Calculated properties

SevenNet-0 (machine-learned potential) run on SiGe (I-4m2) finished: formation energy = 0.29 eV/atom
PET-MAD-S 1.6 (machine-learned potential) run on NbSiC2 (P3m1) finished: formation energy = -0.09 eV/atom
SevenNet-l3i5 (machine-learned potential) run on TiNbCN (P4/mmm, No. 123) finished: formation energy = -1.08 eV/atom
DFT-PBE run on Mg3GaP (Pm-3m) finished: formation energy = -0.02 eV/atom
PET-OMat-S (machine-learned potential) run on Ni2SbTe2 (P63/mmc) (remark: doubtful: it includes the strain energy of another functional's geometry) finished: formation energy = -0.27 eV/atom
RPBE run on ScCo6Ge6 (P6/mmm, No. 191) (remark: doubtful: it includes the strain energy of another functional's geometry) finished: formation energy = -0.28 eV/atom
SevenNet-l3i5 (machine-learned potential) run on SnTi2O6 (C222) finished: formation energy = -2.45 eV/atom
DFT-PBE run on WReSe2Te2 (P3m1) (remark: doubtful: it includes the strain energy of another functional's geometry) finished: formation energy = -0.04 eV/atom
PET-OMat-S (machine-learned potential) run on ZnSiP2 (R3m) finished: formation energy = -0.21 eV/atom; vs observed: ZnSiP2 (I-42d): formation enthalpy -123.9 kJ/mol
DFT (r2SCAN) run on GaAlP2 (Cm, No. 8) finished: formation energy = -0.62 eV/atom
DFT-PBE run on ScSbTe3 (Cc) finished: formation energy = -0.52 eV/atom
PET-OMat-S (machine-learned potential) run on Mg2CdZn5S8 (R3m, No. 160) finished: formation energy = -0.93 eV/atom
DFT (r2SCAN) run on Ba2YZn4O8 (Cmmm, No. 65) (remark: doubtful: it includes the strain energy of another functional's geometry) finished: formation energy = -2.20 eV/atom
vdW-DF2 run on TaTe2 (R-3m, No. 166) finished: formation energy = -0.19 eV/atom
DFT-PBE run on BAlAsSb (R3m, No. 160) finished: formation energy = 0.03 eV/atom
PBE+U run on LuCr4Mn3O12 (Im-3, No. 204) finished: formation energy = -2.42 eV/atom
DFT-PBEsol run on Ba2SO (P4/mmm) finished: formation energy = -2.15 eV/atom
SevenNet-0 (machine-learned potential) run on Ni2Ge (P63/mmc) finished: formation energy = -0.29 eV/atom; vs observed: Ni2Ge (Pnma): formation enthalpy -26.3 kcal/mol (298 K)
DFT-PBEsol run on GeSb2S4 (I-4m2, No. 119) finished: formation energy = -0.21 eV/atom
SCAN run on CdHgSTe (R3m, No. 160) (remark: doubtful: it includes the strain energy of another functional's geometry) finished: formation energy = -0.30 eV/atom
MS2 run on NiAgCu2In2 (P-6m2, No. 187) (remark: doubtful: it includes the strain energy of another functional's geometry) finished: formation energy = 0.10 eV/atom
SevenNet-0 (machine-learned potential) run on AlGaMgO4 (R3m, No. 160) finished: formation energy = -2.42 eV/atom
DFT-PBEsol run on Ge3Si5C4 (P3m1, No. 156) finished: formation energy = 0.40 eV/atom
PET-OMat-S (machine-learned potential) run on NaBi (P4/mmm) finished: formation energy = -0.29 eV/atom; vs observed: formation enthalpy -0.329 eV/atom (powder)